Computed values

Al2GaN6Sc3 (C2/m) / DFT (r2SCAN) (remark: doubtful: it includes the strain energy of another functional's geometry) / enthalpy of formation -1.45 eV per atom
SSeTeZn3 (P3m1) / MACE-MPA-0 (machine-learned potential) / enthalpy of formation -0.63 eV per atom
Cl3Rb5Se (P-62m) / DFT (LDA) / enthalpy of formation -1.54 eV per atom
Mn2P2PtRu (Pmn21) / DFT (r2SCAN) (remark: doubtful: it includes the strain energy of another functional's geometry) / enthalpy of formation -0.58 eV per atom
AgCuNi4Sn2 (R-3m) / DFT (PBEsol) (remark: doubtful: it includes the strain energy of another functional's geometry) / enthalpy of formation -0.05 eV per atom
Zr3Ag3Hg2 (Pmm2) / DFT (LDA) (remark: doubtful: it includes the strain energy of another functional's geometry) / enthalpy of formation -0.21 eV per atom
HgSeTe2Zn2 (P3m1) / DFT (PBEsol) / enthalpy of formation -0.32 eV per atom
As3GaIn2 (I-4m2) / DFT (LDA) / enthalpy of formation -0.22 eV per atom
AuCu3O2 (R-3m) / DFT (PBE) (remark: doubtful: it includes the strain energy of another functional's geometry) / enthalpy of formation -0.27 eV per atom
GePt (F-43m) / DFT (r2SCAN) (remark: doubtful: it includes the strain energy of another functional's geometry) / enthalpy of formation -0.21 eV per atom; vs observed: GePt (Pnma): formation enthalpy = -90.79 kJ/mol (direct synthesis calorimetry)
NiO2 (Cmcm) / r2SCAN+rVV10 / enthalpy of formation -0.67 eV per atom
Al2As6Ga3In (P3m1) / DFT (PBEsol) / enthalpy of formation -0.31 eV per atom
Pb4Al2TaNbO12 (I4/mmm) / r2SCAN+rVV10 / enthalpy of formation -2.45 eV per atom
C15 GdNi2 / DFT (r2SCAN) (remark: doubtful: it includes the strain energy of another functional's geometry) / enthalpy of formation -0.33 eV per atom
PbSnS3 (Pnma) / PET-OMat-S (machine-learned potential) / enthalpy of formation -0.45 eV per atom
GeO8Si3 (R3m) / DFT (PBEsol) / enthalpy of formation -2.54 eV per atom
Se4TaW (P-6m2) / MACE-MPA-0 (machine-learned potential) (remark: doubtful: it includes the strain energy of another functional's geometry) / enthalpy of formation -0.68 eV per atom
Ge4SeTe3 (Pm-3m) / DFT (PBE) / enthalpy of formation -0.13 eV per atom
Cu3Li (I4/mmm) / DFT (LDA) (remark: doubtful: it includes the strain energy of another functional's geometry) / enthalpy of formation -0.02 eV per atom
O5SbTa (Cmcm) / SevenNet-l3i5 (machine-learned potential) / enthalpy of formation -2.05 eV per atom
C2TiV (R-3m) / DFT (r2SCAN) (remark: doubtful: it includes the strain energy of another functional's geometry) / enthalpy of formation -0.83 eV per atom
As2InLi3Mo2O14 (P-1) / DFT (r2SCAN) / enthalpy of formation -1.97 eV per atom
C5Ta4V (R-3m) / DFT (r2SCAN) / enthalpy of formation -0.69 eV per atom
IrCu5 (R-3m) / TPSS (remark: doubtful: it includes the strain energy of another functional's geometry) / enthalpy of formation 0.45 eV per atom
Hg5Se2Te3 (Cm) / r2SCAN+D4 (remark: doubtful: it includes the strain energy of another functional's geometry) / enthalpy of formation -0.19 eV per atom
C3Si5 (P-43m) / DFT (PBE) / enthalpy of formation 0.16 eV per atom
Al2GaSb3 (Cc) / DFT (r2SCAN) (remark: doubtful: it includes the strain energy of another functional's geometry) / enthalpy of formation -0.27 eV per atom
Si6Ta2V (C222) / DFT (PBE) / enthalpy of formation -0.46 eV per atom
Ge4Si4Ti3V (Imm2) / revTPSS / enthalpy of formation -0.44 eV per atom
LiNbO3 (C2/m) / DFT (PBEsol) / enthalpy of formation -2.63 eV per atom; vs observed: LiNbO3 (rhombohedral, R3c): formation enthalpy = -1342 kJ/mol (powder, 298 K, oxide melt solution calorimetry with thermochemical cycle)
Sb2W (Fdd2) / MACE-MPA-0 (machine-learned potential) / enthalpy of formation 0.32 eV per atom
Fe2O5Sr2 (P4/mmm) / rVV10 (remark: doubtful: it includes the strain energy of another functional's geometry) / enthalpy of formation -2.26 eV per atom; vs observed: Fe2O5Sr2 (Ima2): formation enthalpy = -509.6 kcal/mol (298 K)